{"formula": "Pb3Rb2Te5", "sg": "C2/m, monoclinic", "xc": "vdW-DF-cx", "volume [Å³ per atom]": 39.9}
{"formula": "Ru", "xc": "WC", "volume [Å³ per atom]": 13.5, "experiment": "volume 13.55 Å³/atom (diffraction)"}
{"formula": "Y3Mg2", "sg": "P4/mmm, tetragonal", "case": "at 6 gigapascals", "xc": "DFT (r2SCAN)", "volume [Å³ per atom]": 25.7}
{"formula": "Mn3Se4", "sg": "P6_3/m, hexagonal", "case": "FM state", "xc": "DFT-PBEsol", "volume [Å³ per atom]": 18.9}
{"formula": "NaCl-type GaTe", "case": "at 4 gigapascals", "xc": "DFT-PBEsol", "volume [Å³ per atom]": 23.0, "experiment": "GaTe (C2/m) at ambient pressure: volume 29.94 Å³/atom (diffraction)"}
{"formula": "AlMn", "sg": "Pm-3m, cubic", "case": "under uniaxial strain of -0.75% in the [111] direction", "xc": "DFT (LDA)", "volume [Å³ per atom]": 11.8}
{"formula": "CuPtCoTi", "sg": "Pmmm, orthorhombic", "case": "at 6 gigapascals", "xc": "HSE12s", "volume [Å³ per atom]": 12.5}
{"formula": "Ni4PtRu2Mn", "sg": "P4/mmm, tetragonal", "xc": "DFT (LDA)", "volume [Å³ per atom]": 11.6}